- As1 Ga1 Se2 Te1 [R3m, #160]: PBE+D3(BJ) atomic volume 23.5 A^3/atom
- S3 Se1 Zn4 [Pm, #6]: PET-OMat-S (machine-learned potential) atomic volume 21.0 A^3/atom
- In1 Ni1 Sb2 [P-4m2, #115]: SevenNet-l3i5 (machine-learned potential) atomic volume 28.2 A^3/atom
- Mo1 S6 W1 [P4/mmm, #123], at 4 gigapascals: PET-OMat-S (machine-learned potential) atomic volume 24.6 A^3/atom
- theta-Al2O3 [C2/m, #12], uniaxial strain ∥ [001]: +1%: rigid-ion Morse (force field) atomic volume 8.9 A^3/atom [expt.: unstrained Al2O3 (C2/m): volume 9.37 Å³/atom (diffraction)]
- Hf2 S7 Se1 Zr2 [Cm, #8]: PET-MAD-S 1.6 (machine-learned potential) atomic volume 23.9 A^3/atom
- Ge3 Si1 Sn2 [Cm, #8]: PBE atomic volume 27.1 A^3/atom
- C5 Nb2 Ta8 [C2/m, #12]: PET-OMat-S (machine-learned potential) atomic volume 14.0 A^3/atom
- CsCl-type RuSi [Pm-3m, #221]: r2SCAN atomic volume 12.4 A^3/atom
- Ba1 Ca1 O6 Ti2 [P4/mmm, #123], +4.5% (110) biaxial strain: MACE-MPA-0 (machine-learned potential) atomic volume 13.2 A^3/atom
- Ge2 Hf2 Ni1 Pt1 [P-4m2, #115]: PBEsol atomic volume 17.6 A^3/atom
- As1 B1 Ga1 Sb1 [P3m1, #156]: MS2 atomic volume 19.3 A^3/atom